Crystal  Symmetry  System  Functional  Result  lab value
BaPdTe  F-43m  -  DFT-HSE06  computed smallest valence-to-conduction band gap at the same k-point 1.439 eV  -
Y$_{4}$Te$_{3}$S$_{4}$  C2/m  -  DFT (LDA)  computed smallest valence-to-conduction band gap at the same k-point 1.427 eV  -
InGa5Te3Se3  Cm  +2% uniaxial strain along [010]  HSE06+D3(BJ)  computed smallest valence-to-conduction band gap at the same k-point 1.465 eV; energy relative to the unstrained structure 2.327 meV atom⁻¹; uniaxial stress (+ tensile, − compressive) 1.368 GPa  -
magnesium telluride  R-3m  -2% uniaxial strain along [11-20]  CAM-B3LYP  computed smallest valence-to-conduction band gap at the same k-point 5.615 eV  unstrained MgTe (F-43m): band gap = 3.6 eV
W$_{3}$MoS$_{4}$O$_{4}$  Pm  -  HSE06+D3(BJ)  computed smallest valence-to-conduction band gap at the same k-point 1.642 eV  -
KAgTl$_{2}$O$_{2}$  Cm  -  DD-RSH-CAM  computed smallest valence-to-conduction band gap at the same k-point 1.712 eV  -
Ge3Se4O2  P1  +1.2% biaxial strain in the (010) plane  DD-r2SCANH  computed smallest valence-to-conduction band gap at the same k-point 2.698 eV  -
GaSeS  Pmna  -  DFT-HSE06  computed smallest valence-to-conduction band gap at the same k-point 2.916 eV  -
Zn$_{2}$Cd$_{2}$SeS$_{3}$  P1  -  BLYP  computed smallest valence-to-conduction band gap at the same k-point 0.893 eV  -
Mg$_{4}$Cd$_{2}$TeSe$_{5}$  P1  +2% uniaxial strain along [001]  TPSSh  computed smallest valence-to-conduction band gap at the same k-point 2.512 eV  -
Zn3HgS3Te  Pmm2  -  DFT-HSE06  computed smallest valence-to-conduction band gap at the same k-point 1.140 eV  -
orthorhombic lanthanum lutetium oxide  -  +2% biaxial strain in the (001) plane  r2SCAN-L  computed smallest valence-to-conduction band gap at the same k-point 4.412 eV  LaLuO3 (Pnma): optical gap = 5.6 eV (at an unstated temperature, on a single crystal)
2H-molybdenum ditelluride  P6$_{3}$/mmc  +2% uniaxial strain along [0001], other dimensions held  r2SCAN+rVV10  computed smallest valence-to-conduction band gap at the same k-point 1.100 eV  unstrained MoTe2 (P63/mmc): smallest direct gap = 1.06 eV (spectroscopic ellipsometry)
Ca3SSe2  P-3m1  at 0.5 GPa  DD-RSH-CAM  computed smallest valence-to-conduction band gap at the same k-point 4.523 eV  -
HfTiSn$_{2}$C$_{4}$  P3m1  -  GW (G₀W₀@r2SCAN)  computed smallest valence-to-conduction band gap at the same k-point 1.835 eV  -
BNbO$_{4}$  F-43m  -  evGW@r2SCAN  computed smallest valence-to-conduction band gap at the same k-point 7.495 eV  -